First-principles data

formula; space group; system; theory; remark; E_vac − EF [eV]; expt.
IrSi(1 0 0) surface; P21/c; 12.6 Å slab; DFT (PBEsol); -; 5.04; IrSi (Pnma): work function = 5.08 eV (photoemission in UHV)
Cr3N2(0001) surface; R-3c; 7.1 Å slab; DFT (PBEsol); -; 5.70; -
Zr2BiO2(1 0 1) surface; I4/mmm; 10.6 Å slab; rMS-RPBEl; -; 2.37; -
Mo2Rh2Pt5(1 0 0) surface; C2/m; 16.5 Å slab; r2SCAN+SOC; -; 5.03; -
Ca2Cu3; P-3m1; (10-10) surface, 10.6 Å film; hybrid DFT (HSE06); -; 3.13; -
TiSn2TaS8; P2/m; two-dimensional structure, 1L; r2SCAN+D3(BJ)-ATM; doubtful; 5.77; -
VIr5(1 0 0) surface; Cmmm; 7.6 Å slab; hybrid DFT (HSE06); -; 5.29; -
Mg8Ga; I4/mmm; (001) surface, 8.8 Å film; hybrid DFT (HSE06); -; 3.62; -
YNiIn2; Cmcm; (001) surface, 7.3 Å film; DFT (r2SCAN); -; 4.03; -
Ti2Ge(1 0 1) surface; I4/mcm; 11.7 Å slab; DFT (PBEsol); -; 3.73; -
FrCuF3(1 0 0) surface; I4/mcm; 13.3 Å slab; DFT (r2SCAN); doubtful; 5.75; -
MgY2Sc(1 1 0) surface; P4mm; 14.9 Å slab; r2SCAN+D3(BJ)-ATM; -; 3.19; -
Ba3Au2Ge4; -; thin (001)-oriented layer, thickness: approx. 9 Å, indexing: ordered cell, substitution: La for outermost Ba; hybrid DFT (HSE06); -; 3.87; -
Ru2PtAg(11-20) surface; R3m; 6.8 Å slab; DFT (r2SCAN); -; 4.48; -
MgScNi; -; thin (001)-oriented layer, thickness: approx. 8 Å, indexing: ordered cell, substitution: In for outermost Mg; hybrid DFT (HSE06); -; 3.73; -
MnSi2; -; thin (001)-oriented layer, about 15 Å thick, with gold in place of the outermost silicon; DFT (LDA); -; 5.24; -
YCuZn(10-10) surface; P-62m; 18.3 Å slab; vdW-DF2; -; 3.61; -
MnFe2Ga; Immm; (010) surface, 8.0 Å film; DFT (PBEsol); -; 4.50; -
ZrNb2C2(1 0 0) surface; Immm; 6.4 Å slab; r2SCAN+SOC; -; 3.34; -
RhPd3As8; R-3; (0001) surface, 10.4 Å film; DFT (PBEsol); doubtful: the cells may differ in a second way, such as a distortion that only some of them made, so their differences needn't come from the stated change; 4.80; -
Sc4CoNi3(1 1 0) surface; P4/mmm; 11.0 Å slab; DFT (r2SCAN); doubtful; 3.73; -
LaRhGe; P63/mmc; (11-20) surface, 4.2 Å film; r2SCAN+SOC; -; 3.73; -
Sr2PdCuAs4; -; (110) film, about 8 Å thick (on the ordered crystal's own axes); hybrid DFT (HSE06); -; 3.83; -
WSnS4; Cm; two-dimensional structure, 2 ML; rVV10; -; 6.03; -